When Al1 Ga2 Ni2 in P-3m1 is calculated with r2SCAN+rVV10, the computed band gap E_g is 0.00 eV. We ran GGA-PBEsol on full-Heusler TiCo₂Si and found that its density is 7.033 g/cc, its average nearest-neighbor distance is 2.459 angstrom, its lattice parameter along the a axis is 5.678 angstrom and its mean separation ⟨d⟩ between cobalt and its 12 closest neighbors is 2.585 angstrom. Experiment gives it a = 5.744 Å (powder XRD). We ran GGA-PBEsol on PbTe in P63/mmc and found that its mean atomic volume is 34.0 Å³/atom. In the lab, PbTe (Fm-3m) shows a volume of 33.61 Å³/atom (298 K, diffraction). We ran DFT-LDA on C1 N1 Zr2 in P4/mmm (superlattice with a 1 + 1 repeat) and found that its mean density of states in a window of roughly ±0.4 eV centred on E_F is 0.262 states/eV per atom.